First-principles data

formula, symmetry, case, method, remark, result, experiment
tetragonal Zr6CB5, "P4/mmm, no. 123", on the lattice of Zr6CN5, HISS, -, calculated band gap 0.0 eV, -
monoclinic MoRe2S4SeTe, "Cm, no. 8", -, r²SCAN+D3(BJ), -, mean distance from Mo to its 6 nearest neighbours 2.441 Å; mean distance from Re to its 6 nearest neighbours 2.481 Å, -
tetragonal SnZn2Se4, "I-42m, no. 121", -, LDA, -, volume 24 Å³/atom, -
trigonal Zn3S2Se, "P3m1, no. 156", -1.5% biaxial strain in the (0001) plane, PBE0@PBE, -, calculated band gap 3.4 eV, -
tetragonal ZnRuLaB2, "I-4m2, no. 119", -, HSE12s, -, volume 15 Å³/atom, -
GaAlSeS, P3m1, -, rev-vdW-DF2, -, calculated smallest direct gap 1.521 eV, -
orthorhombic AlIn4P4As, "Imm2, no. 44", -, PET-OMAD-S (machine-learned potential), -, volume 25 Å³/atom, -
ilmenite-type ZnSiO3, R-3, -, HSE06, -, volume 9 Å³/atom, ZnSiO3 (C2/c): volume = 11.05 Å³/atom (diffraction)
cubic Cu4PdNb, "F-43m, no. 216", -, PET-OMat-S (machine-learned potential), -, energy of formation -0.1 eV/atom, -
rhombohedral InHf2N, "R3m, no. 160", -, r²SCAN, -, resistivity from phonons at 300 K (in the basal plane) 19.52 μΩ cm; resistivity from phonons at 300 K (along c) 46.29 μΩ cm; electron-phonon coupling constant λ 0.352; electrons' mean free path at 300 K 7.234 nm, -
tetragonal Y2SeOF2, "P4mm, no. 99", -, r²SCAN, -, density 5.377 g/cm³; mean distance to the nearest neighbour 2.278 Å; mean distance from O to its 5 nearest neighbours 2.720 Å; mean distance from Se to its 5 nearest neighbours 2.780 Å, -
tetragonal InZnSc2, "P4/mmm, no. 123", +2.25% shear strain between [100] and [001], r²SCAN, -, lowest optical phonon at the zone centre (negative if imaginary) 111.8 cm⁻¹, -
rhombohedral Si5C3, "R3m, no. 160", -1% uniaxial strain along [0001], WC, -, calculated band gap 0.0 eV, -
tetragonal NbAlO4, "I4_1md, no. 109", -, HSE06, -, lattice constant a 6.457 Å; lattice constant c 5.894 Å; density 4.970 g/cm³; mean distance to the nearest neighbour 1.888 Å; mean distance from Nb to its 6 nearest neighbours 1.977 Å, -
orthorhombic VNa2I3F, "Immm, no. 71", -, HSE06, -, energy of formation -1.7 eV/atom, -
tetragonal Ca2Rb2AsSb, "P4mm, no. 99", -, PET-MAD-S 1.6 (machine-learned potential), -, volume 38 Å³/atom, -
trigonal Nb2TaSi3C6, "P3m1, no. 156", -, PBEsol, -, bulk modulus 205 GPa, -
Na2H2S, C2/c, -, r²SCAN, doubtful, hole mass (harmonic mean over directions) 2.785 m_e, -
tetragonal AgPd3Fe2, "P4/mmm, no. 123", -, PBEsol, -, net moment 1.1 μB/atom, -
triclinic Ga2MgSe3Te, "P1, no. 1", +0.75% uniaxial strain along [010], r²SCAN, -, lattice constant a 5.829 Å; lattice constant b 5.990 Å; lattice constant c 6.813 Å; density 4.566 g/cm³; mean distance to the nearest neighbour 2.477 Å; shortest distance from Se to its first shell of neighbours 2.425 Å, -
CdHgS2, I-42d, -, r²SCAN, -, bulk modulus 60 GPa, -
cubic CuMoTi2, "Fm-3m, no. 225", -, v2-sregTM, -, density of states within about 0.2 eV of the Fermi level 0.794 states/eV per atom; mean Fermi velocity 3.615 10⁵ m/s, -
Sc2TeSeH2, P-6m2, -, PBEsol, without LO-TO splitting, top optical phonon 994 cm-1, -
BaCrNiAs2, I-4m2, at 12 GPa, PBEsol, without LO-TO splitting, top optical phonon 350 cm-1, -